Computed values

When ZrTiSi₂ in Pmn2₁ (under biaxial strain of +0.5% in the (001) plane) is calculated with PET-OMat-S (machine-learned potential), the cell volume per atom is 16.5 Å³ per atom.
When YScN2 in P4/mmm (+1% uniaxial strain along [110]) is calculated with SevenNet-0 (machine-learned potential), the cell volume per atom is 13.4 Å³ per atom.
When LiAgTa₂O₆ in R32 (under biaxial strain of +3% in the (0001) plane) is calculated with GGA-PBEsol, the cell volume per atom is 11.8 Å³ per atom.
When BaAg₂S₂ in P3̄m1 is calculated with r²SCAN, the cell volume per atom is 24.3 Å³ per atom. In experiments on it, the volume is 23.97 Å³/atom (diffraction).
We ran r²SCAN on gallium selenide in I4/mcm and found that its cell volume per atom is 23.8 Å³ per atom. In the lab, GaSe (P63/mmc) shows a volume of 24.13 Å³/atom (diffraction).
We ran MACE-MPA-0 (machine-learned potential) on Pb₂TiSnO₆ in I4/m and found that its cell volume per atom is 13.2 Å³ per atom.
When Pb₅Se₃Te₂ in C2/m (under biaxial strain of +1% in the (001) plane) is calculated with GFN1-xTB (tight binding), the cell volume per atom is 27.7 Å³ per atom.
We ran PET-MAD-S 1.6 (machine-learned potential) on Si2CGe in Pmm2 and found that its cell volume per atom is 15.4 Å³ per atom.
When CuAu-ordered CuInS2 in P-4m2 (-2% uniaxial strain along [100]) is calculated with r²SCAN, the cell volume per atom is 21.1 Å³ per atom. When unstrained CuInS2 (I-42d) is measured, the volume is 21.04 Å³/atom (diffraction).
We ran GGA-PBE on Mg₂Cd₂HgSe₅ in P3m1 and found that its cell volume per atom is 28.9 Å³ per atom.
When CdNiSi₂O₆ in C2/c is calculated with GGA-PBE, the cell volume per atom is 11.5 Å³ per atom.
We ran PBE+D3 on In₂NSb in P4̄m2 and found that its cell volume per atom is 24.5 Å³ per atom.
We ran GGA-PBE on K₂Zn₃P₂Br₂ in Ima2 and found that its cell volume per atom is 28.7 Å³ per atom.
We ran SevenNet-l3i5 (machine-learned potential) on Co₃IrSi₈ in Cmmm and found that its cell volume per atom is 13.4 Å³ per atom.
When TiWCO in R3m is calculated with r²SCAN, the cell volume per atom is 10.5 Å³ per atom.
We ran CHGNet 0.3.0 (machine-learned potential) on beta-quartz silica (-0.5% uniaxial deformation along [0001]) and found that its cell volume per atom is 14.0 Å³ per atom. As measured, unstrained SiO2 (P6222) has a volume of 13.23 Å³/atom (diffraction).
We ran r²SCAN on VWC2 in Pmm2 and found that its cell volume per atom is 9.9 Å³ per atom.
When omega-phase titanium (under biaxial strain of +1.6% in the (112̄0) plane) is calculated with GGA-PBE, the cell volume per atom is 17.5 Å³ per atom. Experiment gives unstrained Ti (P63/mmc) a volume of 17.66 Å³/atom (diffraction).
We ran EAM (force field) on η2-AlCu and found that its cell volume per atom is 13.4 Å³ per atom. In experiments on it, the volume is 14.03 Å³/atom (diffraction).
We ran PET-OMat-S (machine-learned potential) on In₈N₇As in Fmm2 and found that its cell volume per atom is 17.4 Å³ per atom.
We ran LDA on GeBiSb3Te7 in P3m1 and found that its cell volume per atom is 29.9 Å³ per atom.
We ran LDA on MgSn₂O₄ in C2/m and found that its cell volume per atom is 13.0 Å³ per atom.
When V₆PN₂ in P312 is calculated with GGA-PBE, the cell volume per atom is 11.9 Å³ per atom.
We ran r²SCAN on In₂GaAlSb₄ in Pmm2 (-3% uniaxial deformation along [010]) and found that its cell volume per atom is 31.6 Å³ per atom.
We ran GGA-PBEsol on Al2CdSe4 in Fd-3m and found that its cell volume per atom is 22.6 Å³ per atom. When Al2CdSe4 (I-4) is measured, the volume is 25.20 Å³/atom (diffraction).
When LiFe2ZnAs2 in P4mm is calculated with GGA-PBEsol, the cell volume per atom is 13.9 Å³ per atom.
We ran Stillinger-Weber (force field) on CdHg₃S₄ in P3m1 and found that its cell volume per atom is 25.1 Å³ per atom.
When scandium nitride in P6₃/mmc is calculated with GGA-PBEsol, the cell volume per atom is 11.6 Å³ per atom. In experiments on ScN (Fm-3m), the volume is 10.94 Å³/atom (diffraction).
We ran GGA-PBEsol on Hf2N2S in Immm and found that its cell volume per atom is 16.2 Å³ per atom.
We ran GGA-PBEsol on PdC₆ in P6/mmm and found that its cell volume per atom is 9.4 Å³ per atom.
We ran r²SCAN on ε-iron monosilicide (+0.8% uniaxial deformation along [111]) and found that its cell volume per atom is 10.7 Å³ per atom.
We ran Stillinger-Weber (force field) on Cd₄ZnSeS₄ in Cm (+2.4% uniaxial deformation along [010]) and found that its cell volume per atom is 24.6 Å³ per atom.